First-principles data

1. InSb3S6 (P21/m), sheet, 1 layer: HSE06+D3(BJ) calculated minimum direct band gap 2.004 eV
2. AcOPZn (P4/nmm): r²SCAN calculated minimum direct band gap 0.747 eV
3. Ca2O7Ta2 (C2/m): GGA-PBEsol calculated minimum direct band gap 4.740 eV
4. CsLaSTe (R3m), (11-20)-oriented surface, 8.9 Å film: HISS calculated minimum direct band gap 2.969 eV
5. BiSbSe2Te (R3m): HSE06@PBE calculated minimum direct band gap 0.965 eV; vs experimental value: BiSbSe2Te (tetradymite solid solution, R-3m): band gap 0.3 eV (77 K, scanning tunneling spectroscopy)
6. CdSeTe2Zn2 (I-4m2): LDA calculated minimum direct band gap 0.542 eV
7. rock-salt SrS (Fm-3m), (001) surface, 12.0 Å film: HSE calculated minimum direct band gap 3.546 eV; vs experimental value: bulk SrS (NaCl type, Fm-3m): smallest direct gap 4.83 eV (single crystal, 2 K, direct gap at X point)
8. InGaAs2, (110) film, about 8 Å thick, with Sb for the outermost As: HSE calculated minimum direct band gap 1.431 eV